Computed values

[PET-OMat-S (machine-learned potential)] Ca₂TiFeO₆ (P4/mmm, No. 123): volume = 11.5 Å³/atom
[DFT (r2SCAN)] In4P2AsSb (C2): volume = 28.6 Å³/atom
[DFT (r2SCAN)] Y₃Sc₂BN₆ (P3m1, No. 156): volume = 12.0 Å³/atom
[rev-vdW-DF2] ZrSiO₄ (Cmmm, No. 65): volume = 10.5 Å³/atom; vs observed: ZrSiO4 (I41/amd): volume = 10.94 Å³/atom (diffraction)
[DFT (PBE)] Mn₂Co₂N (Cmmm, No. 65), +0.5% uniaxial strain along [100]: volume = 10.5 Å³/atom
[DFT (r2SCAN)] wurtzite Si₀.₅Ge₀.₅, -2% uniaxial strain along [1-100]: volume = 21.0 Å³/atom
[EAM (force field)] AlCu (R-3m, No. 166), +1% biaxial strain in the (10-10) plane: volume = 13.5 Å³/atom; vs observed: unstrained AlCu (C2/m): volume = 14.03 Å³/atom (diffraction)
[rSCAN] Ta₂WMo₂ (Fmmm, No. 69), -1.5% biaxial strain in the (001) plane: volume = 16.3 Å³/atom
[rev-vdW-DF2] HfPtSe₂Te₂ (P2/m, No. 10): volume = 25.2 Å³/atom
[PBE+D3(BJ)] MoReS3Se (P3m1): volume = 17.7 Å³/atom
[MACE-MPA-0 (machine-learned potential)] SnGe3S2Se2 (Imm2), at 1 GPa: volume = 22.9 Å³/atom
[DFT (LDA)] GeSe2 (P-3m1): volume = 21.3 Å³/atom
[MACE-MPA-0 (machine-learned potential)] Pb₂InNbO₆ (P4/mmm, No. 123): volume = 14.4 Å³/atom
[PET-OMat-S (machine-learned potential)] Y₂VPO₈ (I-4m2, No. 119), -3% biaxial strain in the (001) plane: volume = 12.5 Å³/atom
[DFT (r2SCAN)] CuS (P4₂/mmc, No. 131): volume = 17.8 Å³/atom; vs observed: CuS (P63/mmc): volume = 17.01 Å³/atom (diffraction)
[optB88-vdW] CoFe (Cmmm): volume = 11.3 Å³/atom; vs observed: CoFe (Pm-3m): volume = 11.66 Å³/atom (diffraction)